{"compound": "Sr₃CaFe₄O₁₂", "space_group": "#38", "method": "HSE06", "DOS within ~0.4 eV of E_F [states/eV per atom]": 0.072, "spin polarization near the Fermi level [%]": 99.51, "largest atomic spin magnetic moment [μ_B]": 3.622}
{"compound": "CaMgRh₂Ge₂", "space_group": "#12", "system": "neutral vacant Mg site (VMg), vs. pure elements, 24 atoms/cell", "method": "LDA", "remark": "doubtful: it includes the strain energy of another functional's geometry", "defect formation energy [eV]": 2.02}
{"compound": "In₃S₄", "space_group": "#227", "method": "r2SCAN", "volume [Å³/atom]": 24.1, "observed": "volume 22.02 Å³/atom (diffraction)"}
{"compound": "Cd₂Hg₈SeS₃Te₆", "space_group": "#6", "method": "r2SCAN", "ΔH_f [eV atom⁻¹]": -0.24}
{"compound": "Pt₂In₃", "space_group": "#164", "system": "Ag dopant on a Pt site (AgPt), Ag doping level: 5.56%", "method": "r2SCAN", "DOS within ~0.4 eV of E_F [states/eV per atom]": 0.223}
{"compound": "SiGe", "space_group": "#8", "method": "mBJ", "theoretical maximum gap around the Fermi energy [eV]": 1.097, "theoretical E_LUMO − E_HOMO [eV]": 1.097, "observed": "Si0.5Ge0.5 (alloy, amorphous): optical gap 1.43 eV (film, hydrogenated a-Si,Ge:H, about 50 at.% Ge, magnetron sputtered, Tauc plot)"}
{"compound": "Se (selenium)", "space_group": "#221", "system": "(111)-oriented surface, 6.4-Å-thick slab", "method": "HSE06", "remark": "doubtful", "vacuum work function [eV]": 5.18, "observed": "Se (gray, P3121): work function 5.9 eV (listed as electronic, not thermal, work function)"}
{"compound": "BaCuBSe3", "space_group": "C2/m", "system": "(001) surface, 7.1 Å film", "method": "r2SCAN", "ionisation energy [eV]": 4.37}
{"compound": "Mn₃Co₃Ni₄", "space_group": "#99", "system": "Au dopant on a Ni site (AuNi) (site 4 of 4), Au doping level: 12.5%", "method": "PBEsol", "DOS within ~0.4 eV of E_F [states/eV per atom]": 1.404, "spin polarization near the Fermi level [%]": -0.09, "total spin magnetic moment of the cell [μ_B]": 21.5, "largest atomic spin magnetic moment [μ_B]": 1.801}
{"compound": "HfTa₂Al₂", "space_group": "#127", "method": "r2SCAN", "theoretical E_gap [eV]": 0.00}
{"compound": "TaNbMoP₃", "space_group": "#156", "system": "Te dopant on a P site (TeP) (next to 3 Nb and 3 Ta), 1 of 12 replaced", "method": "PBEsol", "DOS within ~0.4 eV of E_F [states/eV per atom]": 0.381}
{"compound": "CrCo", "space_group": "Pmma", "system": "(001) surface, 4.3 Å film", "method": "r2SCAN", "mean nearest-neighbour (NN) spacing [Å]": 2.346, "distance between the top and bottom atomic planes of the slab [Å]": 2.485, "minimum nearest-neighbour distance [Å]": 2.346}